Computed values

We ran HSE06@PBE on cubic sodium tantalum oxide (Pm-3m) (pressure: 8 GPa) and found that its computed band gap is 4.2 eV. Experimentally, NaTaO3 (perovskite, Pnma) at ambient pressure has a band gap of 4.0 eV (powder, solid-state synthesis at 850 °C). When SnSi3Ge4 (Pmm2) (-1.5% biaxial strain in the (001) plane) is calculated with r²SCAN, the mean atomic volume is 22 Å³/atom. We ran PBE on SiGe (Cm) (on the lattice of SiSn) (remark: doubtful) and found that its DOS within ~0.2 eV of E$_{F}$ is 0.057 states/eV per atom. When Ga$_{3}$AlPBi$_{3}$ (Cm) is calculated with PET-OMAD-S (machine-learned potential), the Voigt–Reuss–Hill shear modulus is 20.91 GPa and the Hill-averaged Young's modulus is 54.52 GPa. When L12 TaIr3 (Pm-3m) is calculated with MS2, the DOS within ~0.2 eV of E$_{F}$ is 0.324 states/eV per atom and the average Fermi velocity is 6.462 10⁵ m/s. We ran PBE on barium scandium silicide (BaSc$_{2}$Si$_{2}$) (P4mm) and found that its E$_{f}$ is -0.4 eV/atom. When TaNbO5 (Pmm2) (-3% uniaxial strain along [001]) is calculated with LDA, the computed band gap is 1.7 eV. We ran PBE on magnesium cadmium zinc sulfide (MgCdZn$_{2}$S$_{4}$) (P3m1) (uniaxial strain ∥ [0001]: -3%, transverse dimensions constant) and found that its hole eff. mass (directional harmonic avg.) is 0.531 m_0, its strain energy per atom is 7.654 meV/atom and its uniaxial stress (tension positive) is -3.484 GPa. We ran PBE+D3(BJ) on wurtzite MgSe (P63mc) and found that its mean atomic volume is 26 Å³/atom. We ran PBE0 on Al$_{3}$Sc$_{2}$BN$_{6}$ (P3m1) and found that its computed band gap is 4.3 eV. When intermetallic EuCoAl$_{4}$ (Pmma) is calculated with PBE+U, the largest atomic spin magnetic moment is 6.710 μ_B. We ran PET-MAD-S 1.6 (machine-learned potential) on rock-salt tantalum monocarbide (-1.5% [001] uniaxial strain) (remark: without LO-TO splitting) and found that its highest-frequency Γ mode without LO–TO splitting is 564 cm-1. When ScYB$_{2}$O$_{6}$ (R-3) is calculated with r²SCAN, the m$_{e}$* is 1.70 m_0. When wurtzite cadmium(II) selenide (P6$_{3}$mc) is calculated with GW (G0W0@PBE), the computed band gap is 1.3 eV. As measured, CdSe (P63mc) has a band gap of 1.7 eV (bulk). We ran PBEsol on 4H-germanium ([1-100]–[0001] shear strain: +2.25%) and found that its average nearest-neighbor distance ⟨d$_{NN}$⟩ is 2.456 angstrom, its minimum first-shell coordination distance d$_{min}$ of Ge is 2.454 angstrom and its maximum distance from Ge to its first-shell neighbors is 2.479 angstrom. When ordered Hf$_{0.2}$Ti$_{0.8}$N (I4/m) (+3% [001] uniaxial strain) is calculated with PBE, the DOS within ~0.2 eV of E$_{F}$ is 0.443 states/eV per atom, the strain energy per atom is 13.17 meV/atom and the uniaxial stress (tension positive) is 13.74 GPa. When sodium lanthanum zirconium oxide (NaLaZr$_{2}$O$_{6}$) (I-42m) is calculated with r²SCAN, the unit-cell edge length a is 5.701 angstrom, the cell length c is 8.346 angstrom, the crystallographic density D$_{x}$ is 5.391 g/cm^3 and the average nearest-neighbor distance ⟨d$_{NN}$⟩ is 2.182 angstrom. When intermetallic MoCoAl$_{10}$ (R-3) is calculated with MACE-MPA-0 (machine-learned potential), the Voigt–Reuss–Hill shear modulus is 49.96 GPa, the Hill-averaged Young's modulus is 131.5 GPa, the elastic stiffness constant C$_{11}$ is 178.8 GPa, the elastic stiffness constant C$_{12}$ is 80.59 GPa, the elastic stiffness constant C$_{13}$ is 87.33 GPa and the elastic stiffness constant C$_{33}$ is 210.5 GPa. When Mg5ZnO6 (C2/m) (+4.5% shear strain between [001] and [010]) is calculated with HSE06@PBE, the computed band gap is 5.5 eV. We ran vdW-DF-cx on Sc2AlSb3 (P-6m2) and found that its mean atomic volume is 25 Å³/atom. When CaH2 (Fm-3m) is calculated with PBEsol, the mean atomic volume is 13 Å³/atom. In the lab, CaH2 (Pnma) shows a volume of 11.98 Å³/atom (diffraction). When hcp magnesium metal (-2.4% (11-20) biaxial strain) is calculated with PET-OMAD-S (machine-learned potential), the lowest zone-center optical phonon frequency (negative if imaginary) is 121.1 cm-1. We ran PBE on NaCl-type indium(III) phosphide and found that its E$_{f}$ is 0.0 eV/atom. When InP (F-43m) is measured, the formation enthalpy is -75 kJ/mol (298 K, thermochemical tables). We ran PBE on Mg2Cd2SiGeO8 (Imm2) and found that its m$_{e}$* is 0.28 m_0. When indium chloride (In$_{5}$Cl$_{9}$) (R-3c) (+1.2% (0001) biaxial strain) is calculated with PBEsol, the unit-cell edge length a is 12.38 angstrom, the cell length c is 17.32 angstrom, the crystallographic density D$_{x}$ is 3.867 g/cm^3, the average nearest-neighbor distance ⟨d$_{NN}$⟩ is 2.648 angstrom, the minimum first-shell coordination distance d$_{min}$ of Cl is 2.429 angstrom and the maximum distance from Cl to its first-shell neighbors is 2.656 angstrom. Measurements on unstrained In5Cl9 (R-3c) find a = 12.343, c = 17.831 Å (diffraction). When W2Mo2GeSi7 (P4mm) is calculated with rev-vdW-DF2, the E$_{f}$ is -0.3 eV/atom. When lead calcium titanium oxide (PbCaTi$_{2}$O$_{6}$) (P4/mmm) is calculated with PBE, the computed band gap is 2.0 eV. We ran PBEsol on rhodium silicide (Rh$_{3}$Si$_{2}$) (P-3m1) (-3% (10-10) biaxial strain) and found that its cell length c is 4.919 angstrom, its crystallographic density D$_{x}$ is 9.028 g/cm^3, its average nearest-neighbor distance ⟨d$_{NN}$⟩ is 2.373 angstrom, its minimum first-shell coordination distance d$_{min}$ of Rh is 2.356 angstrom, its maximum distance from Rh to its first-shell neighbors is 2.864 angstrom and its strain perpendicular to the (10-10) plane is 3.234 %. When intermetallic CoPt$_{2}$Ni (Pmmm) (-4.5% (001) biaxial strain) is calculated with EAM (force field), the strain energy per atom is 44.05 meV/atom and the average of the two in-plane principal stresses (tension taken as positive) is -11.94 GPa. We ran vdW-DF-C09 on lithium silver antimonide (LiAg$_{4}$Sb$_{2}$) (R-3m) and found that its DOS within ~0.2 eV of E$_{F}$ is 0.315 states/eV per atom. When intermetallic Ni$_{2}$SnBi (P-6m2) (pressure: 8 GPa) is calculated with r²SCAN, the ΔV/V is -5.921 %. We ran LDA on intermetallic MoAg (Cmmm) (uniaxial strain ∥ [100]: +2.4%, transverse dimensions constant) and found that its DOS within ~0.2 eV of E$_{F}$ is 0.688 states/eV per atom and its average Fermi velocity is 5.727 10⁵ m/s.